Task: estimate the hybrid DFT (HSE06) result for trigonal neodymium oxysulfide (Nd<sub>2</sub>O<sub>2</sub>S) (P-3m1) (remark: 4f levels left out).
Answer: calculated band gap 3.91 eV
As measured, it has an optical gap of 4.28 eV (at an unstated temperature).

Q: What does DFT (r2SCAN) give for ZrTi3N4 (Pm-3m)?
A: The shear modulus is 184 GPa and the Young's modulus is 453 GPa.

Task: estimate the DFT (r2SCAN) result for TiGeSi (Cmcm).
Answer: density 5.42 g/cm³, cohesive energy 4.86 eV/atom and states at Fermi level 0.278 per eV per atom

Task: estimate the DFT (r2SCAN) result for monoclinic Sc<sub>5</sub>GeTe<sub>5</sub> (C2/m).
Answer: contrast of the reflectance between polarisations at 633 nm 4 points, mean ε2 of the transitions between bands from 800 to 2500 nm 4.9, mean absorption of a small sphere in water from 700 to 1350 nm 3.9 μm² per μm³ and mean absorption of a small sphere in water from 400 to 700 nm 12.5 μm² per μm³

Q: What does hybrid DFT (HSE06) give for monoclinic CdSbSe<sub>2</sub>Cl (C2/m)?
A: The calculated band gap is 1.85 eV.

Q: What does DFT (r2SCAN) give for the (112) surface of Hf3ZrN2 (C2/m)?
A: The surface energy is 1.78 J/m².

Task: estimate the r²SCAN, from the Fermi surface result for hexagonal CaAu<sub>2</sub>In (P6<sub>3</sub>/mmc).
Answer: mean plasma frequency 5.63 eV

Q: What does DFT (r2SCAN) give for the (110) surface plane of monoclinic cesium dititanate (Cs<sub>2</sub>Ti<sub>2</sub>O<sub>5</sub>) (C2/m)?
A: The surface energy is 0.42 J/m².

Q: What does r²SCAN+U give for monoclinic NiGaW<sub>2</sub>O<sub>8</sub> (Pc)?
A: The density is 8.13 g/cm³ and the energy above competing phases is 37 meV/atom.

Task: estimate the DFT (r2SCAN) result for Mg2Au (I4/mcm).
Answer: density 6.81 g/cm³, energy above competing phases 63 meV/atom, cohesive energy 2.73 eV/atom and states at Fermi level 0.31 per eV per atom

Q: What does DFT (r2SCAN) give for Bi2NiMnO6 (P21/c)?
A: The bulk modulus is 157 GPa.

Task: estimate the r²SCAN, of the electrons alone, at long wavelengths result for rhombohedral strontium orthoborate (Sr<sub>3</sub>(BO<sub>3</sub>)<sub>2</sub>) (R-3c).
Answer: birefringence 0.117 and refractive index 1.714